First-principles data

| compound | space group | system | experiment | method | calculated band-gap energy [eV] |
|---|---|---|---|---|---|
| intermetallic Ti3TaNb | - | (110)-cut slab, approximately 10 Å thick, indexed in the ordered unit cell, with Hf on the outermost Nb sites | - | HSE06 hybrid DFT | 0.00 |
| MgZrRhGa | F-43m | - | - | rSCAN | 0.00 |
| (100)-oriented intermetallic Ir3Co surface | Imm2 | 4.0-Å-thick slab | - | HSE12s | 0.00 |
| yttrium niobate (YNbO4) | P2/c | (010) slab, 5.4-Å-thick slab | bulk YNbO4 (monoclinic fergusonite, C2/c): band gap 4.55 eV (powder, UV-vis diffuse reflectance) | DFT (PBEsol) | 3.95 |
| praseodymium tetraboride (PrB4) | P4/mbm | - | - | HSE06 hybrid DFT | 0.00 |
| GdAu2In | Fm-3m | - | - | PBEsol+SOC | 0.00 |
| Hf2PdSi2 | Immm | - | - | DFT-LDA | 0.00 |
| Cu2Al2TeSeS2 | P1 | - | - | r2SCAN-L | 1.49 |
| Hf4CuP | P4/mcc | (101) surface, 8.1 Å film | - | r2SCAN+SOC | 0.00 |
| MgPd5Zn2 | I4/mmm | (100) surface, 6.1 Å film | - | BEEF-vdW | 0.00 |
| Mo2As3 (molybdenum arsenide) | C2/m | - | - | HISS | 0.00 |
| Ca2MnI6 (calcium manganese iodide) | R-3 | isolated sheet, layer number N = 1 | - | HISS | 4.87 |
| intermetallic CaMg6Y2 | P6/mmm | - | - | HSE06 hybrid DFT | 0.00 |
| Ba4SbBr5 | C2/m | (010) surface, 4.9 Å film | - | HSE06 hybrid DFT | 1.79 |
| Zr2TiPd2Ni2As4 | Pm | - | - | HSE06 hybrid DFT | 0.00 |
| PtPdSi4 | R-3m | (11-20) surface, 8.2 Å film | - | HSE06 hybrid DFT | 0.00 |
| intermetallic TiCo3Ni5 | Imm2 | - | - | PBEsol+DMFT | 0.00 |
| (100)-oriented intermetallic YZnSn2 surface | P4/nmm | 6.5-Å-thick slab | - | HSEsol | 0.00 |
| (010)-oriented intermetallic Ir2Pt surface | Cmcm | 11.6-Å-thick slab | - | HSE06 hybrid DFT | 0.00 |
| (100)-oriented intermetallic CaYZn4 surface | Immm | 6.6-Å-thick slab | - | HSE06 hybrid DFT | 0.00 |
| (001)-oriented intermetallic LaIrIn4 surface | Pmma | 22.3-Å-thick slab | - | vdW-DF-C09 | 0.00 |
| Tl2ZrSe3 | P21/m | (010) surface, 6.0 Å film | - | r2SCAN meta-GGA | 1.63 |
| GaAl5 | P-6m2 | (11-20) surface, 7.1 Å film | - | HISS+SOC | 0.00 |
| YAuSi | P63mc | (11-20) surface, 6.4 Å film | - | r2SCAN meta-GGA | 0.00 |
| LaRuNiAs2 (lanthanum ruthenium nickel arsenide) | P4/nmm | (100) slab, 4.2-Å-thick slab | - | HSE06 hybrid DFT | 0.00 |
| V5Ge (vanadium germanide) | Cmmm | (010) slab, 12.2-Å-thick slab | - | HSE06 hybrid DFT | 0.00 |
| In3GaAl2N3AsP2 | P1 | - | - | HSE06 hybrid DFT | 0.00 |
| Y3MnAl3SiGe | P-6 | - | - | HSE06 hybrid DFT | 0.00 |
| BeZn3S2Se2 | R3m | (11-20) surface, 3.8 Å film | - | HSE03 | 3.83 |
| (101)-oriented intermetallic NbPd2Al3 surface | P4/mmm | 11.3-Å-thick slab | - | HSE06 hybrid DFT | 0.00 |
| Sr2MgS3 (strontium magnesium sulfide) | P-3m1 | (10-10) slab, 10.5-Å-thick slab | - | HSE06 hybrid DFT | 2.39 |
| intermetallic CrCo2 | Cmcm | - | - | HISS | 0.00 |